DFT results

When Cu5O2(PO4)2 (P-1) is calculated with r2SCAN, the formation enthalpy is -1.45 eV/atom.

When HfCrCo (Amm2, orthorhombic) is calculated with r2SCAN, the formation enthalpy is -0.08 eV/atom.

When Cu$_{2}$PSe$_{3}$ (C2/m, monoclinic) is calculated with r2SCAN, the V/N is 20.9 Å³ per atom.

We ran r2SCAN+U on LiMnTiO$_{4}$ (P4$_{3}$22, tetragonal) and found that its total magnetic moment per atom is 0.00 μB per atom.

We ran r2SCAN+rVV10 on the (101) surface of Cu4HfTe4 (I-42m) (remark: may be polar) and found that its surface formation energy is 0.68 J m⁻².

When MgRuB (P6$_{2}$22, hexagonal) is calculated with r2SCAN+rVV10, the crystallographic density D$_{x}$ is 5.59 g cm⁻³, the ΔE vs. competing phases is 218 meV atom⁻¹, the cohesion energy is 5.01 eV/atom and the D(E$_{F}$) is 0.50 per eV per atom.

When the (110) facet of Ti$_{5}$ZnSb$_{2}$ (I4/mcm, tetragonal) is calculated with the study of adsorption in HSE06+D4 (starting from r2SCAN's structures), the CO adsorption energy (HSE06+D4) is -4.027 eV.

When AlSb (F-43m) is calculated with r2SCAN, the computed smallest valence-to-conduction band separation at the same k-point is 2.03 eV. As measured, it has a smallest direct gap of 2.22 eV.